At the SevenNet-0 (machine-learned potential) level, Zr2NbO6 (P-3m1) shows a shear modulus (VRH average) of 84.22 GPa, an E_Hill of 223.2 GPa, an elastic stiffness coefficient c11 of 319.2 GPa, an elastic stiffness coefficient c12 of 142.6 GPa, an elastic stiffness coefficient c13 of 175.5 GPa and an elastic stiffness coefficient c33 of 292.4 GPa. According to SevenNet-l3i5 (machine-learned potential), HfTiN2 (C2/m) has a shear modulus (VRH average) of 129.8 GPa, an E_Hill of 336.5 GPa, a ν (Hill average) of 0.296, a polycrystalline longitudinal sound velocity of 6.765 km s⁻¹, a polycrystalline transverse sound velocity of 3.643 km s⁻¹ and an elastic Debye temperature θD of 547.9 K. According to PBEsol, PbSiC2 (P3m1) has a shear modulus (VRH average) of 93.00 GPa, an E_Hill of 229.8 GPa, an elastic stiffness coefficient c11 of 276.9 GPa, an elastic stiffness coefficient c12 of 80.99 GPa and an elastic stiffness coefficient c13 of 60.75 GPa. At the PET-OMat-S (machine-learned potential) level, In2Al4PAs5 (P3m1) shows a shear modulus (VRH average) of 15.80 GPa, an E_Hill of 44.13 GPa, an elastic stiffness coefficient c11 of 98.29 GPa, an elastic stiffness coefficient c12 of 55.03 GPa, an elastic stiffness coefficient c13 of 55.91 GPa and an elastic stiffness coefficient c33 of 112.4 GPa. At the PET-OMat-S (machine-learned potential) level, B4PN3 (P-43m) shows a shear modulus (VRH average) of 249.7 GPa, an E_Hill of 578.0 GPa, an elastic stiffness coefficient c11 of 556.2 GPa, an elastic stiffness coefficient c12 of 143.5 GPa, an elastic stiffness coefficient c44 of 283.6 GPa and a ν (Hill average) of 0.157. At the PET-OMat-S (machine-learned potential) level, HfTiMoN3 (P3m1) shows a shear modulus (VRH average) of 87.14 GPa, an E_Hill of 234.4 GPa, an elastic stiffness coefficient c11 of 327.7 GPa, an elastic stiffness coefficient c12 of 171.5 GPa, an elastic stiffness coefficient c13 of 234.9 GPa and an elastic stiffness coefficient c33 of 361.6 GPa. According to PET-OMat-S (machine-learned potential), NbN (Fm-3m) has a shear modulus (VRH average) of 69.32 GPa, an E_Hill of 191.5 GPa, an elastic stiffness coefficient c11 of 546.9 GPa, an elastic stiffness coefficient c12 of 130.0 GPa and an elastic stiffness coefficient c44 of 25.82 GPa. As measured, NbN (Fm-3m) has a shear modulus of 165 GPa (Voigt average of elastic constants measured by neutron scattering), a Young's modulus of 360 GPa (cubic, 298 K), a C11 of 608 GPa (295 K, neutron scattering), a C12 of 134 GPa (295 K, neutron scattering) and a C44 of 117 GPa (295 K, neutron scattering). According to SevenNet-0 (machine-learned potential), KVOTe (Pmm2) (remark: doubtful: it relaxed to a cell whose proportions differ from the given one's by over 8%) has a shear modulus (VRH average) of 6.75 GPa, an E_Hill of 18.76 GPa, a ν (Hill average) of 0.389, a polycrystalline longitudinal sound velocity of 3.269 km s⁻¹, a polycrystalline transverse sound velocity of 1.394 km s⁻¹ and an elastic Debye temperature θD of 154.7 K. At the PET-MAD-S 1.6 (machine-learned potential) level, CuSbS2 (C2/m) shows a shear modulus (VRH average) of 15.85 GPa, an E_Hill of 44.07 GPa, a ν (Hill average) of 0.390, a polycrystalline longitudinal sound velocity of 4.008 km s⁻¹, a polycrystalline transverse sound velocity of 1.701 km s⁻¹ and an elastic Debye temperature θD of 214.9 K. Measurements on CuSbS2 (Pnma) find a longitudinal speed of sound of 3.13 km/s (single crystal, ultrasound). At the PET-OMat-S (machine-learned potential) level, Sr2CdP2 (Ibam) shows a shear modulus (VRH average) of 21.52 GPa and an E_Hill of 55.82 GPa. At the LDA level, PbSiGe2 (P-4m2) shows a shear modulus (VRH average) of 38.95 GPa, an E_Hill of 96.64 GPa, an elastic stiffness coefficient c11 of 120.5 GPa, an elastic stiffness coefficient c12 of 25.04 GPa, an elastic stiffness coefficient c13 of 42.23 GPa and an elastic stiffness coefficient c33 of 99.06 GPa. According to PET-OMat-S (machine-learned potential), YSc2Ga2N5 (R3m) has a shear modulus (VRH average) of 62.09 GPa, an E_Hill of 167.2 GPa, an elastic stiffness coefficient c11 of 337.6 GPa, an elastic stiffness coefficient c12 of 129.3 GPa, an elastic stiffness coefficient c13 of 83.04 GPa and an elastic stiffness coefficient c33 of 363.9 GPa.